Simulation summary

Rb2TiO3 (space group Cmce) / r2SCAN+rVV10 / mean atomic volume 19.4 Å3/atom
La3 Pt3 Th1 (space group R-3c, No. 167) / r²SCAN / density 10.62 g cm⁻³ / energy above the convex hull of competing phases 9 meV/atom / atomization energy per atom 6.09 eV atom⁻¹ / D(E<sub>F</sub>) 0.92 per eV per atom
Cl1 Rh1 Te1 (space group Pmmn, No. 59) / r2SCAN with spin-orbit coupling / E<sub>inv</sub> (r2SCAN, negative for inverted bands) 0.24 eV
Ca2CdP2 (space group Cmc21) / r²SCAN / shear modulus G 34 GPa / Young's modulus 84 GPa
spinel Y<sub>2</sub>CdSe<sub>4</sub> (space group Fd-3m, No. 227) / r²SCAN / high-frequency dielectric constant 6.40
Cr1 F4 Rb1 (space group P4/mmm, No. 123) / r²SCAN / magnetization M 0.00 μ_B/atom
Ba4 Hg3 Pt1 (space group Im-3m, No. 229) / GGA-PBEsol / E<sub>form</sub> -0.54 eV atom⁻¹
Br2 Ca3 Cu2 O4 (space group I4/mmm, No. 139) / rev-vdW-DF2 / magnetization M 0.00 μ_B/atom
F4 Mg1 Sr1 (space group Cmc2<sub>1</sub>, No. 36) / r²SCAN / high-frequency dielectric constant 2.10 / min. optical phonon freq. (Γ point) 61 1/cm / highest zone-centre phonon wavenumber with the longitudinal-optical (LO) correction 574 1/cm / mean polar phonon frequency 84 1/cm
Ag1 Se2 Y1 (space group I4<sub>1</sub>/amd, No. 141) / HSE / magnetization M 0.00 μ_B/atom
Al2 C3 Th2 (space group C2/m, No. 12) / GGA-PBEsol / magnetization M 0.00 μ_B/atom
Cd1 O4 Rb2 Ti1 (space group I-4, No. 82) / r²SCAN / mean atomic volume 18.6 Å3/atom
Ho1 Ru2 Si2 (space group I4/mmm, No. 139) / PBEsol, at 300 K with vibrations / PBEsol volume at room temperature including vibrational effects 16.25 Å3/atom; vs experiment: volume = 16.37 Å³/atom (diffraction)
Ge3 Y5 (space group P6<sub>3</sub>/mcm, No. 193) / r²SCAN / degree of current spin polarization (negative when minority-spin dominated) 0.0 % / minimum plasma frequency over all directions 1.56 eV / intraband plasma frequency maximised over crystal directions 1.77 eV / product of bulk resistivity and electron mean free path 44.0 10⁻¹⁶ Ω m² / best-axis resistivity scaling figure of merit ρ<sub>0</sub> × λ 32.8 10⁻¹⁶ Ω m² / highest ρλ among the transport axes 53.1 10⁻¹⁶ Ω m²
Al1 Ge1 Lu1 O5 (space group Pbam, No. 55) / r2SCAN, averaged at 300 K / mean hole effective mass m<sub>h</sub>* 4.21 m_0
Ag1 Cu1 Te3 Th1 (space group Cmcm, No. 63) / r2SCAN+rVV10 / computed energy gap 0.46 eV
LiLaAs2 (space group P4/nmm) / r²SCAN / E<sub>form</sub> -1.19 eV atom⁻¹
I12 Li2 Mn1 Zr2 (space group P312, No. 149) / r2SCAN+rVV10 / E<sub>form</sub> -1.04 eV atom⁻¹
Ag1 Hg1 I6 Sc1 (space group P312, No. 149) / r2SCAN+rVV10 / computed energy gap 1.16 eV
As2 Cd4 Cs1 I3 (space group P-4m2, No. 115) / r2SCAN+rVV10 / density 5.20 g cm⁻³ / energy above the convex hull of competing phases 28 meV/atom / atomization energy per atom 2.29 eV atom⁻¹
Ge1 K2 Sb2 Sn1 (space group R3m, No. 160) / HSE / computed energy gap 0.62 eV
Ca1 Ga2 Te4 (space group I422, No. 97) / r²SCAN (remark: without LO-TO splitting) / top zone-centre optical mode 236 1/cm
Ba1 Ca1 H6 Os1 (space group F-43m, No. 216) / GGA-PBE / E<sub>form</sub> -0.52 eV atom⁻¹
ordered TlI<sub>0.5</sub>Br<sub>0.5</sub> (space group P4/mmm, No. 123) / r2SCAN+rVV10, averaged at 300 K / mean hole effective mass m<sub>h</sub>* 0.53 m_0
SrB2C2 (space group I4/mcm) / r2SCAN+rVV10 / ε(0) 17.6
As1 P1 Sr1 Zn1 (space group Imm2, No. 44) / HSE / computed direct band gap 0.61 eV / density 4.87 g cm⁻³
Rb (space group P6<sub>3</sub>/mmc, No. 194) / r2SCAN+rVV10 / mean atomic volume 92.3 Å3/atom; vs experiment: Rb (Im-3m): volume = 88.37 Å³/atom (77 K, diffraction)
Ge2 Mo1 Ti2 (space group P4/mbm, No. 127) / a learned potential, which relaxed it where DFT didn't / MLIP equilibrium volume V<sub>0</sub> 15.46 Å3/atom / energy of formation from structural optimisation using only a machine-learning force field -0.555 eV atom⁻¹ / energy above hull (E<sub>hull</sub>) from relaxation with only a machine learning interatomic potential -14 meV/atom
CaY2Co (space group R3m) / r²SCAN / highest magnetic moment on any atom 1.25 Bohr magnetons / saturation magnetization 0.00 T / magnitude of the spin polarisation P at the Fermi energy 0.0 % / energy of the lowest non-ferromagnetic order relative to the ferromagnetic state -8.5 meV per magnetic atom
B1 Ir3 Ru1 (space group P3m1, No. 156) / r²SCAN / degree of current spin polarization (negative when minority-spin dominated) 0.0 % / minimum plasma frequency over all directions 4.55 eV / intraband plasma frequency maximised over crystal directions 8.12 eV / product of bulk resistivity and electron mean free path 6.2 10⁻¹⁶ Ω m² / best-axis resistivity scaling figure of merit ρ<sub>0</sub> × λ 4.8 10⁻¹⁶ Ω m² / highest ρλ among the transport axes 13.8 10⁻¹⁶ Ω m²
Br1 N1 Zr1 (space group R-3m, No. 166) / r2SCAN+D4 / magnetization M 0.00 μ_B/atom
Sc4Pd3Pt (space group Im-3m) / GGA-PBEsol / density 8.29 g cm⁻³ / D(E<sub>F</sub>) 0.66 per eV per atom